Calculated properties

At the DFT-PBEsol level, orthorhombic Y₂Pt₂Ni (space group Immm) (remark: doubtful: the average over energy may be far from the value at the Fermi level itself, and can even change the other way) shows an average DOS within approximately ±0.2 eV of the Fermi level of 0.935 states/eV per atom.
At the DFT (r2SCAN) level, L10 MnPd (space group P4/mmm) (+1% uniaxial strain along [001]) shows a ⟨ε⊥⟩ of -0.435 %.
According to DFT-PBEsol, tetragonal HfCdZn (space group P4/nmm) has an average volume per atom of 18.5 Å³ per atom.
According to DFT (r2SCAN), Sc2TeSe (space group P-6m2) (+3% uniaxial strain along [0001]) has a phonon-limited basal-plane resistivity at room temperature of 58.73 uOhm cm, a 300 K lattice-scattering resistivity along c of 46.45 uOhm cm, an EPC constant λ of 0.346 and a mean free path le of conduction electrons at room temperature of 4.223 nm.
At the hybrid DFT (HSE06) level, trigonal Ba₂BO₃Cl (space group P-3m1) shows an E_f of -2.90 eV/atom.
At the r²SCAN+D3(BJ) level, orthorhombic RbCa₂Cl₅ (space group Immm) (at 6 GPa) shows an average volume per atom of 23.0 Å³ per atom.
According to DFT (r2SCAN), monoclinic CaAuO₂ (space group C2/m) has an average volume per atom of 14.1 Å³ per atom.
At the DFT-PBEsol level, trigonal La₂Tl₂SSe₃ (space group P3m1) (on the lattice of Y2Tl2SSe3) shows an ε(0) of 19.3.
At the TPSS level, PbO (space group Imm2) (-0.8% biaxial strain in the (001) plane) shows a strain energy per atom of 0.587 meV/atom and a ⟨σ∥⟩ (tension positive) of -0.629 GPa.
According to DFT-PBEsol, Al5AsSb4 (space group R3m) (+2% uniaxial strain along [1-100]) has an average volume per atom of 28.2 Å³ per atom.
At the B1WC level, rhombohedral gallium oxide (space group R3m) (-0.5% biaxial strain in the (0001) plane) shows a calculated band-gap energy of 3.51 eV. Experimentally, unstrained Ga2O3 (β, monoclinic) has a band gap of 4.6 eV (direct, approximate).
According to PET-OMat-S (machine-learned potential), monoclinic LaO₂ (space group C2/m) has a structural energy difference relative to the Immm form of -64.78 meV/atom.
According to rev-vdW-DF2, monoclinic PbGe₂Te₃ (space group Cm) has a lowest zone-centre optic mode frequency (negative when imaginary) of 46.42 cm^-1.
According to DFT-PBEsol, trigonal ditantalum silicide (space group P-3m1) (-1% biaxial strain in the (10-10) plane) (remark: without LO-TO splitting) has an ω_max(Γ) of 428 cm^-1.
At the hybrid DFT (HSE06) level, hexagonal Sc₂TeS (space group P6₃/mmc) (-3.6% biaxial strain in the (0001) plane) shows an average DOS within approximately ±0.2 eV of the Fermi level of 0.191 states/eV per atom, a strain energy per atom of 26.54 meV/atom and a ⟨σ∥⟩ (tension positive) of -5.834 GPa.
At the PET-MAD-S 1.6 (machine-learned potential) level, trigonal Cd₃Zn₃SeTe₅ (space group P3m1) (at 2 GPa) shows a lowest zone-centre optic mode frequency (negative when imaginary) of 18.97 cm^-1.
According to DFT (r2SCAN), rhombohedral LaYSnSe (space group R3m) has a mass per unit volume of 5.911 g/cc, an average nearest-neighbor distance of 3.069 Å, an a of 4.386 Å, a c lattice constant of 21.53 Å and a mean Sn-site bond distance (CN = 6) of 3.120 Å.
According to HISS, TiRuGa (space group P-62m) has an average volume per atom of 14.4 Å³ per atom.
At the DFT-PBEsol level, SrCoGa (space group P4/nmm) shows an E_f of -0.23 eV/atom.
At the DFT (r2SCAN) level, tetragonal Mn₃Co₄Sn (space group I4/mmm) shows a magnetic moment per atom of 1.64 μB per atom.
At the SCAN+rVV10 level, rhombohedral Ir₄Cu₃ (space group R3) (remark: doubtful: the cell isn't fully relaxed) shows an average volume per atom of 12.7 Å³ per atom.
According to GFN1-xTB (tight binding), 6H-SiC (space group P63mc) (remark: without LO-TO splitting) has an ω_max(Γ) of 773 cm^-1. As measured, SiC (3-layer polytype, F-43m) has a highest zone-centre phonon of 795 cm⁻¹ (Raman).
At the PBEsol+D3 level, orthorhombic InAlAsSb (space group Pmm2) (+2.4% uniaxial strain along [010]) shows a calculated band-gap energy of 0.00 eV.
According to hybrid DFT (HSE06), orthorhombic Ba₄Ag₃AuAs₂P₂ (space group Imm2) (remark: doubtful: it includes the strain energy of another functional's geometry) has an E_f of -0.91 eV/atom.